* C (Fd-3m, No. 227), -1.2% axial strain in the [111] direction: DFT-PBEsol (remark: without LO-TO splitting) maximum zone-center phonon frequency (no LO-TO splitting) 1345 cm^-1; vs lab value: unstrained C (diamond, Fd-3m): highest zone-centre phonon 1332 cm⁻¹ (single crystal, T2g, Raman)
* Ca1 O3 Ti1 (R-3, No. 148): DFT-PBEsol volume per atom 12 Å3/atom; vs lab value: Ca1 O3 Ti1 (Pnma): volume 11.18 Å³/atom (298 K, diffraction)
* Au2 Bi1 Na4 P1 (Amm2, No. 38): hybrid DFT (HSE06) calculated bandgap 0.7 eV
* PbSnSeS (C2/m): DFT (r2SCAN) formation enthalpy -0.5 eV/atom
* Mg1 O16 W4 Zn3 (P2, No. 3): hybrid DFT (HSE06) calculated minimum direct energy gap 4.551 eV
* defect chalcopyrite MgGa2Se4: DFT (r2SCAN) one-third of the trace of the high-frequency dielectric tensor 5.830, n_∞ (orientational average) 2.414
* TiBiS2 (P-6m2), on the lattice of TiBiSe2: DFT (r2SCAN) (remark: without LO-TO splitting) maximum zone-center phonon frequency (no LO-TO splitting) 349 cm^-1
* Ga2 Ge2 La1 Y1 (P-3m1, No. 164): rev-vdW-DF2 (remark: doubtful: the cell's symmetry or starting geometry may have kept it from a lower structure) mean density of states in a window of roughly ±0.2 eV centred on E_F 0.312 states/eV per atom